According to revPBE, a (001)-cut slab of NiSi (about 8 Å thick, with Al for the outermost Si) has a computed band gap of 0.00 eV.

When GaSe (P63/mmc) is measured, the band gap is 3.5 eV (film, doped, 1 layer, 77 K, scanning tunnelling spectroscopy). According to HSE06@PBE, an ultrathin sheet of beta-GaSe (4 layers) has a computed band gap of 1.83 eV.

As measured, C (graphene, P6/mmm) has a band gap of 0.26 eV (monolayer, film, epitaxial graphene on SiC, substrate-induced gap). At the rev-vdW-DF2 level, an ultrathin sheet of orthorhombic C (Fmmm) (4 layers) shows a computed band gap of 0.00 eV.

According to WC, a (110)-cut slab of Ga2NbSc (about 8 Å thick, with Ta for the outermost Nb) has a computed band gap of 0.00 eV.

Measurements on CrSi2 (P6222) find a band gap of 0.3 eV (approximate value). According to HSE06, hexagonal CrSi2 has a computed band gap of 1.23 eV.

According to PBEsol, the (010) surface of Ta3CN2 (Cm) (8.9 Å film) has a computed band gap of 0.00 eV.

In the lab, Ga0.75Al0.25As (alloy, F-43m) shows a band gap of 1.81 eV (film, 300 K, direct, reflectivity). According to HSE06, luzonite Ga3AlAs4 (P-43m) has a computed band gap of 1.70 eV.

At the HSE06@PBE level, a (010)-oriented orthorhombic Al2GaPAs2 surface (Imm2) (6.0 Å film) shows a computed band gap of 1.13 eV.

Experimentally, bulk CdCl2 (R-3m) has a band gap of 6.4 eV (single crystal, near-normal-incidence reflectance). At the HSE06 level, an ultrathin sheet of rhombohedral CdCl2 (R-3m) (2 layers) shows a computed band gap of 4.94 eV.

According to HSE06, a (001) film of CsCl (about 11 Å thick, with Ag for the outermost Cs) has a computed band gap of 2.58 eV.

At the HSE03 level, hexagonal Na3P shows a computed band gap of 0.86 eV.

According to PBEsol, a (11-20)-oriented rhombohedral Cd2PI surface (R3m) (8.7 Å film) has a computed band gap of 1.39 eV.

Experimentally, bulk GeTe (R3m) has an optical gap of 0.8 eV (crystalline, approximate absorption edge, probably Burstein-shifted above the true gap). According to r²SCAN, a (11-20)-oriented alpha-GeTe surface (10.4 Å film) has a computed band gap of 0.62 eV.

According to LDA, hexagonal In2SeS (P-6m2) has a computed band gap of 0.40 eV.

At the r²SCAN level, a (101)-oriented tetragonal Pt2Si surface (9.9 Å film) shows a computed band gap of 0.00 eV.

According to PBE+rVV10L, a (10-10)-cut slab of Sc2InN3 (about 11 Å thick ({211} on the underlying cubic axes)) has a computed band gap of 0.26 eV.

At the optB86b-vdW level, rhombohedral ZrHf2S6 (R-3) shows a computed band gap of 0.75 eV.

At the PBEsol level, tetragonal SnGeO4 (P-42_1m) shows a computed band gap of 0.95 eV.

In experiments on bulk TiO2 (brookite, Pbca), the band gap is 3.2 eV (direct). According to PBE, a (010)-oriented brookite TiO2 surface (Pbca) (4.6 Å film) has a computed band gap of 3.36 eV.

According to AM05, a (110)-oriented cubic GeNiSi surface (F-43m) (5.9 Å film) has a computed band gap of 0.00 eV.

According to SCAN, In4N3Cl3 (Cm) has a computed band gap of 0.30 eV.

At the HSE06 level, a (11-20) film of MgAl2Si2 (about 8 Å thick (on the ordered crystal's own axes), with Tl for the outermost Al) shows a computed band gap of 0.00 eV.

According to r²SCAN, orthorhombic W3Si2Ge4 (Fmm2) has a computed band gap of 0.00 eV.

Experiment gives bulk In2S3 (I41/amd) a band gap of 2.1 eV. According to PBE, the (0001) surface of In2S3 (R-3c) (5.9 Å film) has a computed band gap of 1.40 eV.

At the LDA level, orthorhombic TaHfSi4 (Pmma) shows a computed band gap of 0.00 eV.

According to r²SCAN, tetragonal Mn2ThGe2 (I4/mmm) has a computed band gap of 0.00 eV.

According to revPBE, a (11-20)-oriented trigonal NiPdCo surface (P3m1) (5.2 Å film) has a computed band gap of 0.00 eV.

According to PBEsol, a (010)-oriented orthorhombic SnBa2 surface (Pnma) (8.3 Å film) has a computed band gap of 0.00 eV.

At the r²SCAN level, a (010)-oriented monoclinic Al3Cu surface (C2/m) (6.9 Å film) shows a computed band gap of 0.00 eV.

As measured, bulk SiC (β, sphalerite, F-43m) has a band gap of 2.3 eV (298 K). At the HSE06@PBE level, a (110)-oriented 3C-SiC surface (6.2 Å film, hydrogen-capped) shows a computed band gap of 3.43 eV.

At the PBEsol level, a (010)-oriented MnP-type NiGe surface (3.5 Å film) shows a computed band gap of 0.00 eV.

According to PBE, a (10-10)-oriented trigonal RbCsCl2 surface (P-3m1) (12.0 Å film) has a computed band gap of 4.53 eV.